Computed values

DFT (PBEsol) run on ordered SrSe0.8Te0.2 (No. 87) finished: volume per atom = 31.0 Å³/atom
DFT (r2SCAN) run on ZrTi2V2N5 (I4/mmm) finished: volume per atom = 9.8 Å³/atom
DFT (r2SCAN) run on Rb3Na2AuSb2 (No. 166) finished: volume per atom = 34.4 Å³/atom
DFT (r2SCAN) run on ordered CdAl0.25Ga0.75BiTe (No. 160) finished: volume per atom = 33.6 Å³/atom
BEEF-vdW run on PdRh4Pt3Ag4 (No. 8) finished: volume per atom = 16.0 Å³/atom
DFT (r2SCAN) run on Sr3InO (P63/mmc) finished: volume per atom = 29.2 Å³/atom
PET-OMAD-S (machine-learned potential) run on ScTe (P4/nmm) finished: volume per atom = 24.0 Å³/atom [lab value: ScTe (P63/mmc): volume = 24.71 Å³/atom (293 K, diffraction)]
rev-vdW-DF2 run on In2AlTeSe2 (No. 8) finished: volume per atom = 30.3 Å³/atom